Simulation summary

BEEF-vdW run on anhydrite-type NaClO4, compare: mixture (remark: relaxed again to a volume 9% larger than its try's) finished: BEEF-vdW formation energy = -0.537 eV per atom, σ(ΔE_f) over the BEEF-vdW ensemble = 0.102 eV per atom, ensemble spread of the energy of decomposition into competing phases = 81 meV atom⁻¹, fraction of ensemble samples in which its formation from the competing phases is energetically favourable = 1 %; vs lab value: formation enthalpy = -378 kJ/mol
BEEF-vdW run on AlZn2Ta (P4/mmm), compare: mixture finished: BEEF-vdW formation energy = -0.148 eV per atom, σ(ΔE_f) over the BEEF-vdW ensemble = 0.042 eV per atom, ensemble spread of the energy of decomposition into competing phases = 27 meV atom⁻¹, fraction of ensemble samples in which its formation from the competing phases is energetically favourable = 7 %
BEEF-vdW run on AlCo4Fe (C2/m), compare: mixture finished: BEEF-vdW formation energy = -0.159 eV per atom, σ(ΔE_f) over the BEEF-vdW ensemble = 0.020 eV per atom, ensemble spread of the energy of decomposition into competing phases = 12 meV atom⁻¹, fraction of ensemble samples in which its formation from the competing phases is energetically favourable = 0.00 %
BEEF-vdW run on Mg2Na3SbS6 (C2/m), compare: mixture finished: BEEF-vdW formation energy = -1.047 eV per atom, σ(ΔE_f) over the BEEF-vdW ensemble = 0.146 eV per atom, ensemble spread of the energy of decomposition into competing phases = 18 meV atom⁻¹, fraction of ensemble samples in which its formation from the competing phases is energetically favourable = 66 %
BEEF-vdW run on AlHo4Se2 (Cmcm), compare: mixture finished: BEEF-vdW formation energy = -1.038 eV per atom, σ(ΔE_f) over the BEEF-vdW ensemble = 0.122 eV per atom, ensemble spread of the energy of decomposition into competing phases = 26 meV atom⁻¹, fraction of ensemble samples in which its formation from the competing phases is energetically favourable = 2 %
BEEF-vdW run on ZnTi3C2 (P6_3/mmc), compare: mixture finished: BEEF-vdW formation energy = -0.660 eV per atom, σ(ΔE_f) over the BEEF-vdW ensemble = 0.137 eV per atom, ensemble spread of the energy of decomposition into competing phases = 18 meV atom⁻¹, fraction of ensemble samples in which its formation from the competing phases is energetically favourable = 36 %
BEEF-vdW run on Ca3V2O8 (C2/m), compare: elements finished: BEEF-vdW formation energy = -2.889 eV per atom, σ(ΔE_f) over the BEEF-vdW ensemble = 0.265 eV per atom; vs lab value: Ca3V2O8 (R3c): formation enthalpy = -3780 kJ/mol (298 K, thermochemical tables)